First-principles data

| Formula | Space group | Case | Theory | Remark | Result | measured |
|---|---|---|---|---|---|---|
| NaTlCdSe2 | C2/m | - | DFT (PBEsol) | without LO-TO splitting | highest zone-center phonon 189 cm⁻¹ | - |
| CdBe7S5Se3 | P3m1 | - | PET-OMat-S+D3(BJ) (machine-learned potential) | - | lowest optical phonon at the zone centre (negative if imaginary) 35.75 cm⁻¹ | - |
| WRuCoNi | Pmmm, #47 | +2% equibiaxial strain in (001) | WC | - | density of states within about 0.2 eV of the Fermi level 0.771 states/eV per atom; mean Fermi velocity 2.654 10⁵ m/s; spin polarisation near the Fermi level -31.59 %; largest spin moment on one atom 0.578 μB | - |
| ZrGeSb | P4/nmm, #129 | uniaxial [001] strain of -1% | hybrid DFT (HSE06) | - | lowest optical phonon at the zone centre (negative if imaginary) 102.0 cm⁻¹ | - |
| Ba2Sr4ZrO8 | I4/mmm, #139 | - | SevenNet-0 (machine-learned potential) | - | volume 19.1 Å³ per atom | - |
| WN | Pnma, #62 | - | DFT (PBEsol) | - | bulk modulus 396 GPa | WN (P-6m2): bulk modulus 342 GPa (powder, hydrostatic volume compression) |
| AgCuBi2S2Te2 | C2, #5 | - | DFT-LDA | - | formation energy -0.10 eV per atom | - |
| Pb3MgSnTe5 | R3m | - | r2SCAN+SOC | - | volume 32.6 Å³ per atom | - |
| VH | Cccm | - | DFT (r2SCAN) | - | electron-phonon coupling constant λ 0.292; electrons' mean free path at 300 K 9.894 nm | - |
| Sr2As2O2Se3 | C2/m | - | r2SCAN+D3(BJ) | doubtful | electron effective mass 0.32 electron masses | - |
| Li2SiF6 | P-31m, #162 | keeping the Li2TiF6 lattice | M05-2X | - | calculated band gap 14.53 eV | - |
| MgScIrSn | F-43m | - | MACE-MPA-0 (machine-learned potential) | - | elastic constant C11 118.0 GPa; elastic constant C12 121.3 GPa; elastic constant C44 70.11 GPa | - |